| formula | space group | system | measured | method | remark | result |
|---|---|---|---|---|---|---|
| MgSn2O3 | Pmm2, no. 25 | two-dimensional (2D) nanosheet, 2 layers | - | HSE06+D3 | - | cleavage energy 0.39 J/m2 |
| Hf4CoBi2(100) surface | I4/mcm, no. 140 | 10.9 Å film | - | r²SCAN | - | surface energy 1.26 J/m2 |
| Hf3N4 | R-3m | - | Hf3N4 (I-43d): band gap = 2.05 eV (soft X-ray absorption and emission spectroscopy) | HSE12 | - | calculated band gap 2.34 eV |
| CaInCl3 | Cmcm, no. 63 | - | - | r2SCAN+rVV10 | - | lattice constant a 4.032 Å; lattice constant b 13.26 Å; lattice constant c 10.33 Å |
| KInS | Cmcm, no. 63 | - | - | LDA | - | calculated gap between filled and empty levels 0.000 eV |
| Mg4Cd6Se3STe6 | C2, no. 5 | - | - | SevenNet-0 (machine-learned potential) | - | transverse speed of sound in a polycrystal 1.583 km/s; elastic Debye temperature 166.4 K |
| TiNbC | R3m, no. 160 | phosphorus incorporated on the carbon sublattice (site 2 of 2), 1 in 8 | - | HSE | doubtful: it includes the strain energy of another functional's geometry | substitution energy 0.89 eV |
| copper(I) dicyanamide | Cmcm, no. 63 | iridium incorporated on the copper sublattice, 16.7% Ir | - | HSE06+D3(BJ) | - | calculated gap between filled and empty levels 1.031 eV; net spin moment of the cell 2 μB; largest spin moment on one atom 0.983 μB |
| Pt3Si | C2/m | (110) surface, 9.1 Å film | - | HISS | - | density of states within about 0.2 eV of the Fermi level 0.386 states/eV per atom |
| ScHf4Zn5(101) surface | P4/mmm, no. 123 | 9.6 Å film | - | HSE | doubtful: it includes the strain energy of another functional's geometry | surface energy 1.95 J/m2 |
| ZrPd3 | I4/mmm, no. 139 | neutral palladium antisite on the zirconium site, 32-atom cell | - | r²SCAN | - | density of states within about 0.4 eV of the Fermi level 0.473 states/eV per atom |
| Ti2Rh3(001) surface | I4/mmm, no. 139 | 7.5 Å film | - | HSE12 | doubtful: it includes the strain energy of another functional's geometry | surface energy 1.81 J/m2 |